Computed values

compound; symmetry; system; method; volume [Å^3/atom]; measured
O9 Tl1 W3; No. 183; (10-10) plane strained biaxially by -3.6%; DFT (PBE); 14; -
wurtzite indium antimonide; -; -; r2SCAN meta-GGA; 35; InSb (F-43m): volume = 33.98 Å³/atom (diffraction)
orthorhombic Ag2SO4; Fddd; -; r2SCAN+D4; 13; volume = 13.40 Å³/atom (diffraction)
β-tin nitride; -; (0001) plane strained biaxially by -1%; r2SCAN meta-GGA; 16; -
Ga2 In2 S1 Se3; No. 156; (0001) plane strained biaxially by +3%; PBE+D3(BJ); 27; -
beta′-AgZn; Pm-3m; -; DFT (PBEsol); 15; volume = 15.72 Å³/atom (diffraction)
Mg6 S4 Se1 Te1; No. 143; -; DFT (PBEsol); 25; -
zincblende indium phosphide; -; (001) plane strained biaxially by -2%; Vashishta (force field); 25; unstrained InP (F-43m): volume = 25.03 Å³/atom (diffraction)
lithium orthotitanate (Li4TiO4); No. 63; -; rigid-ion Morse (force field); 10; -
Mo1 Nb1 S6 V2; No. 146; (0001) plane strained biaxially by +1%; DFT (PBEsol); 16; -
Ca2 O5 Zn3; No. 71; pressurized to 4 GPa; DFT (PBEsol); 11; -
O2 S1 Ti1 Y1; No. 123; -; DFT (PBE); 15; -
Al6 N8 Si1 Zn1; No. 6; (010) plane strained biaxially by +0.75%; PET-OMat-S (machine-learned potential); 11; -
wolframite-type scandium tantalate; -; +3% uniaxial deformation along [001]; r2SCAN meta-GGA; 12; -
Al1 As3 Ga3 P1; No. 38; -0.8% uniaxial deformation along [010]; DFT-LDA; 22; -
Ge5 Si5 Sn2; No. 6; -; DFT (PBE); 24; -